Pd2Nb (space group No. 71), at 6 GPa by DFT (PBEsol) (remark: without LO-TO splitting) -> top zone-centre optical mode 211 cm-1
SnGe7 (space group No. 25) by EV93 -> average DOS within approximately ±0.2 eV of the Fermi level 0.010 states/eV per atom
Cr2MnMo3V6 (space group No. 65) by DFT (PBEsol) -> vL (polycrystal) 6.635 km s⁻¹, speed of sound (shear waves, polycrystal) 3.226 km s⁻¹, Debye temperature derived from elastic moduli 460.0 K
NiAs-type NbS (space group No. 194), +1.5% biaxial strain in the (10-10) plane by DFT (r2SCAN) -> atomic volume 15.8 A^3/atom [experiment: unstrained NbS (P63/mmc): volume = 15.42 Å³/atom (diffraction)]
CuNiMg2 (space group No. 225) by revTPSS -> average DOS within approximately ±0.2 eV of the Fermi level 0.422 states/eV per atom, mean Fermi velocity ⟨vF⟩ 7.840 10⁵ m/s
NaRbGe2H6 (space group No. 6) by r2SCAN+D3(BJ) -> hole effective mass mh* harmonically averaged over directions 1.069 m_0
VTa2B4 (space group No. 71) by SevenNet-l3i5 (machine-learned potential) (remark: without LO-TO splitting) -> top zone-centre optical mode 939 cm-1
Zn2AsN3 (space group Cmc21) by DFT (PBEsol) -> hole effective mass mh* harmonically averaged over directions 0.916 m_0, arithmetic mean of the Voigt and Reuss shear moduli 84.52 GPa, Young's modulus (Voigt–Reuss–Hill average) 216.8 GPa, Hill-averaged Poisson ratio 0.282, vL (polycrystal) 6.817 km s⁻¹
KHCl2 (space group No. 166) by hybrid DFT (HSE06) -> calculated energy band gap 6.67 eV
A15 V3Sn (space group Pm-3n) by AM05 -> E_f -0.12 eV atom⁻¹ [experiment: formation enthalpy = -0.173 eV/atom (cubic, 298 K)]
NbWC (space group No. 164) by DFT (PBEsol) (remark: without LO-TO splitting) -> top zone-centre optical mode 668 cm-1
Be4ZnSSe4 (space group No. 119) by DFT (PBEsol) -> compression modulus 79 GPa
KCdP (space group P-6m2) by DFT (PBEsol) -> atomic volume 27.6 A^3/atom
Cu3TiS4 (space group No. 215) by DFT (r2SCAN) (remark: doubtful) -> electron-phonon coupling constant λ 0.633, electron MFP at 300 K 1.735 nm
Pb2CsFrF6 (space group No. 225), -2.4% biaxial strain in the (111) plane, other dimensions held by B3LYP (remark: without LO-TO splitting) -> top zone-centre optical mode 436 cm-1
Ba3Ca4O7 (space group Immm) by rigid-ion Morse (force field) -> atomic volume 16.6 A^3/atom